VASP (PBE) run on 20 µm of 3C-Ga3InN4, doped to 2e15 cm⁻³ finished: V_(BR) = 236 V, log₁₀ of the tunnelling current density Jt at the breakdown voltage = -9.27 A/cm², electron drift velocity at breakdown = 2.22 10⁷ cm/s, hole-initiated impact ionisation threshold (Eth,h) = 1.82 eV
DFT-PBE run on RbKSi2H6 [R-3m] finished: formation energy per atom = -0.12 eV/atom
DFT (r2SCAN) run on RhTbP [P-6m2] (remark: 4f levels left out) finished: calculated energy band gap = 0.00 eV
DFT (r2SCAN) run on bismuth magnesium titanate [R3], (01-15) face finished: surface energy = 0.93 J/m2
DFT (r2SCAN) run on Sn2Pt6P [I4/mmm] finished: net spin moment = 0.00 μB/atom
r2SCAN+U run on α-sodium manganese dioxide [C2/m] finished: formation energy per atom = -2.05 eV/atom
Our DFT code (PBE) run on Σ7(21-30) GB in Ti with co-segregated B and Ni finished: grain-boundary energy γGB = -0.142 J/m2, average segregation energy = -0.872 eV per solute, grain-boundary expansion eGB = 0.375 Å
optB86b-vdW run on CsAs4O6F [P6/mmm] finished: net spin moment = 0.00 μB/atom
DFT (r2SCAN) run on Si: silicon with 2 B and 1 Pt added, and 1 Si removed, in charge state −2, structure 580952 finished: energy relative to the starting structure = 0.12 eV
DFT (r2SCAN) run on ScLi5O4 [P2/m] finished: formation energy per atom = -2.46 eV/atom
HSE06 multiphonon capture (equal parabolas, linear coupling) plus radiative capture run on Ca in Al9Ga27N36 finished: log10(h⁺ capture coeff.) = -6.08 cm³/s
VASP (r2SCAN) run on +0.19% strained GaP with Zn at a concentration of 1×10¹⁷ cm⁻³ (remark: the next with an even envelope) finished: separation from the next energy level = 10.4 meV
DFT (r2SCAN) run on ditantalum boride [I4/mcm] finished: mean atomic volume = 13.6 Å³/atom; vs experimental value: volume 13.56 Å³/atom (diffraction)
DFT (r2SCAN) run on InAcGe [P3m1] finished: mean atomic volume = 29.6 Å³/atom
r2SCAN+rVV10 run on Ag2ZrBr6 [R-3], (0001) surface finished: semilocal ionisation potential IP = E_vac − EV = 6.66 eV, electron affinity at the semilocal level = 4.61 eV
hybrid DFT (HSE06) run on HfCs2O3 [Cmce] finished: calculated Eg (direct) = 4.79 eV, D_calc = 5.40 g cm⁻³, energy relative to competing phases = 58 meV per atom
learned potential, on a structure that it relaxed and DFT didn't run on ThCr2Si2-type Ni2PrAs2 [I4/mmm], (103) face finished: adsorption energy of atomic carbon with the structure optimized and evaluated by a machine-learning potential = 3.25 eV, E_ads(CH3) from MLIP relaxation = 0.90 eV, difference in adsorption energies (C minus CH3) from geometry optimisation with a machine-learned force field = 2.36 eV
DFT (r2SCAN) run on TcW4P5 [C2] finished: formation energy per atom = -0.44 eV/atom
DFT-PBE run on Cu2TlSe2 [I4/mmm] finished: net spin moment = 0.00 μB/atom
DFT (r2SCAN) run on Hf2Ge3Sb [P21/m] finished: mean atomic volume = 19.8 Å³/atom
r2SCAN+rVV10 run on Hf4HgC3Bi2 [P-3m1] finished: mean atomic volume = 18.6 Å³/atom
DFT-PBE run on Pb4Rh4Cs [I4/m], (110) face finished: surface energy = 0.61 J/m2
r2SCAN+rVV10 run on Hf2N2S [Immm], (010) face finished: surface energy = 1.29 J/m2
DFT (r2SCAN) run on ZnSO4 [I-4] finished: calculated energy band gap = 5.33 eV
DFT (r2SCAN) run on Ag4Pd9Ba4H2 [R-3m], spin polarisation off finished: mean atomic volume = 20.3 Å³/atom
DFT (r2SCAN) run on Pt6Rh9Ti3H2 [C2] finished: formation energy per atom = -0.48 eV/atom
DFT (r2SCAN) run on Pt2NdB2C [I4/mmm] (remark: 4f moments left out) finished: net spin moment = 0.00 μB/atom
DFT (r2SCAN) run on Al20V2Th [Fd-3m] finished: formation energy per atom = -0.22 eV/atom
DFT (r2SCAN) run on PdCa3 [Pnma] finished: mean atomic volume = 31.5 Å³/atom
DFT (r2SCAN) run on KZnScTe3 [Cmcm] finished: formation energy per atom = -1.17 eV/atom
Our DFT code (PBE-D3) run on dimethyl(methylthio)borane at 450 °C finished: ΔEr on the oxide surface = -0.36 eV, log₁₀ of the oxide selectivity S_oxide = -0.05, log₁₀ of the exposure needed for conformal coating of the hole (Pa·s) = 4.30, log10 of the coated area fraction on the slower surface = -0.03
Our DFT code (PBEsol) run on Cu: the Cu(100) surface with 2 Cu and 1 Si added, structure 2576bc finished: energy relative to the starting structure = -0.41 eV